1. tetragonal Zn$_{4}$YSr$_{3}$ (110) in P4/mmm, tetragonal, t$_{film}$ = 10.6 Å: HSE06 calculated band gap 0.00 eV
2. Pt5Se6Te4 in P-3m1: HSE06+D3(BJ) density of states within about 0.4 eV of the Fermi level 0.268 states/eV per atom
3. monoclinic CuAl$_{2}$ in P2$_{1}$/m, monoclinic: r²SCAN+D4 volume 14.0 Å³ per atom; vs experiment: CuAl2 (I4/mcm): volume = 14.96 Å³/atom (diffraction)
4. monoclinic lanthanum vanadate, Ti at the La position (Ti$_{\mathrm{La}}$), substituted fraction x = 1/4: AM05 net spin moment of the cell 1 μB, largest spin moment on one atom 0.396 μB
5. SnZnHg2S4 in P-42m: PBEsol volume 25.2 Å³ per atom
6. Ta2O5 in Cmmm, As substituting for Ta, 1 in 12: HSE06 calculated widest gap near the Fermi level 3.749 eV, calculated gap between filled and empty levels 3.749 eV; vs experiment: undoped Ta2O5 (Amm2): band gap = 4.0 eV (powder, diffuse reflectance)
7. rhombohedral In$_{2}$Te$_{3}$ (indium(III) telluride) in R$\bar{3}$c, rhombohedral: PBEsol volume 32.0 Å³ per atom; vs experiment: In2Te3 (F-43m): volume = 35.18 Å³/atom (diffraction)
8. TaW2Mo in Imm2, (010) surface, 9.0 Å film: HSE06 work function 4.78 eV
9. NiAuIn4 in P4/mmm, neutral Ni vacancy, 24-atom cell, from the pure elements: PBEsol formation energy 0.95 eV
10. tetragonal Ru$_{6}$WTa in P4/mmm, tetragonal, neutral B interstitial (B$_{\mathrm{i}}$), supercell size: 32 atoms: HISS density of states within about 0.4 eV of the Fermi level 0.661 states/eV per atom
11. monoclinic Sn$_{2}$Si$_{5}$ in C2/m, monoclinic, Bi at the Si position (BiSi) (site 2 of 5), substituted fraction x = 1/30: LDA (remark: doubtful) net spin moment of the cell 0.131 μB, largest spin moment on one atom 0.024 μB
12. c-hafnium(IV) nitride, Sb at the Hf position (SbHf), substituted fraction x = 1/12: vdW-DF-cx (remark: doubtful: it includes the strain energy of another functional's geometry) substitution energy 7.28 eV
13. cubic PtGa$_{2}$In$_{6}$O$_{8}$ in Fm$\bar{3}$m, cubic: PBEsol volume 14.8 Å³ per atom
14. MoCoGa in F-43m, (110) surface, 11.8 Å film: r²SCAN+rVV10 calculated band gap 0.00 eV
15. rhombohedral ordered In$_{0.4}$Al$_{0.6}$N in R3m, rhombohedral, neutral N vacancy defect (VN) (site 4 of 5), supercell size: 40 atoms, reference: pure elements: r²SCAN+D3(BJ)-ATM formation energy 4.60 eV
16. monoclinic BiScS$_{3}$ (100) in P2$_{1}$/m, monoclinic, t$_{film}$ = 18.3 Å: r2SCAN calculated smallest direct gap 1.171 eV